Simulation summary

r2SCAN meta-GGA predicts that CsRbK2Au2Sb2 [Pm] (-1.5% biaxial strain in the (001) plane, other dimensions held) has a theoretical band gap of 1.32 eV.
HLE17 gives MgSi2O5 [Cmcm] a theoretical band gap of 5.09 eV.
HISS predicts that BGa3P3Sb [#156] has a theoretical band gap of 0.00 eV.
HSE06 hybrid DFT gives HgZn4Te5 [#160] (under 2 GPa) a theoretical band gap of 1.43 eV.
DFT-LDA predicts that TaTiW6 [#123] has a theoretical band gap of 0.00 eV.
DFT (PBEsol) gives YIn2BiSeS3 [#6] a theoretical band gap of 0.00 eV.
HSE06 hybrid DFT predicts that Y3ScC2Se2 [P3m1] has a theoretical band gap of 0.42 eV.
HSEsol gives Cs2Ag2ThS4 [#12] a theoretical band gap of 2.31 eV.
When unstrained Sr2Sb2O2S3 (P21/c) is measured, the band gap is 2.44 eV (powder, diffuse reflectance). DFT (PBEsol) predicts that Sr2Sb2O2S3 [#12] (under biaxial strain of +2.4% in the (001) plane) has a theoretical band gap of 0.92 eV.
Measurements on Sb2S3 (orthorhombic stibnite, Pnma) find a band gap of 1.7 eV (single crystal, optical absorption). TASK predicts that Sb2S3 [Fdd2] has a theoretical band gap of 2.38 eV.
DFT (PBEsol) gives SrLa [P-3m1] (on the lattice of CaLa) a theoretical band gap of 0.00 eV.
rev-vdW-DF2 predicts that Ba2Ag5BiS6 [#12] has a theoretical band gap of 1.14 eV.
HSE06 hybrid DFT gives PtGeS2Se [#12] a theoretical band gap of 1.82 eV.
HSE06 hybrid DFT predicts that CsNaO [#129] has a theoretical band gap of 2.58 eV.
In the lab, unstrained Cs3Sb2Cl9 (P-3m1) shows an optical gap of 2.86 eV (295 K, UV-vis absorption). DFT (PBEsol) gives α-cesium antimony chloride [#164] (at the lattice parameters of Cs3As2Cl9) a theoretical band gap of 1.99 eV.
HSE06 hybrid DFT gives CaMgAuAl [#36] a theoretical band gap of 0.00 eV.
DFT (PBEsol) gives Au2AgCoIn2 [#115] (remark: not the ground state) a theoretical band gap of 0.00 eV.
HSE06 hybrid DFT predicts that Ba2LaRuO6 [#148] (under biaxial strain of +1.5% in the (0001) plane) (remark: not the ground state) has a theoretical band gap of 2.24 eV.
rMS-RPBEl gives Ge5C [#4] a theoretical band gap of 0.00 eV.
rVV10 predicts that Ag2TeF6 [#148] has a theoretical band gap of 2.71 eV.
HSE06 hybrid DFT gives RuGe2 [#12] (remark: doubtful) a theoretical band gap of 0.26 eV.
r2SCAN meta-GGA predicts that Al2PAs [#115] (-3% equibiaxial strain in (110), other strain components zero) has a theoretical band gap of 1.57 eV.
r2SCAN+D3(BJ)-ATM gives Ru2CuAl3 [#38] a theoretical band gap of 0.00 eV.
LDA (VWN) predicts that Co3AgC [Pm-3m] has a theoretical band gap of 0.00 eV.
DFT-LDA predicts that TiV2C [Cmcm] has a theoretical band gap of 0.00 eV.
HSE06 hybrid DFT predicts that KAgSbCl6 [C2] has a theoretical band gap of 0.00 eV.
MVS predicts that Rb2GeF4Br2 [I4/mmm] (+0.75% biaxial strain in the (100) plane) has a theoretical band gap of 5.07 eV.
rev-vdW-DF2 gives HfZrNbN3 [#187] a theoretical band gap of 0.00 eV.
HSE06 hybrid DFT predicts that FrAu2CuSe2 [#12] (ε_[010] = -1%, uniaxial) has a theoretical band gap of 2.15 eV.
revM11 predicts that CdZnGeO4 [Imma] (on the lattice of CdZnSnO4) has a theoretical band gap of 7.35 eV.
DFT (PBEsol) gives Zr2N [#164] a theoretical band gap of 0.00 eV.
LDA+SOC gives Al3BAs4 [#38] a theoretical band gap of 0.40 eV.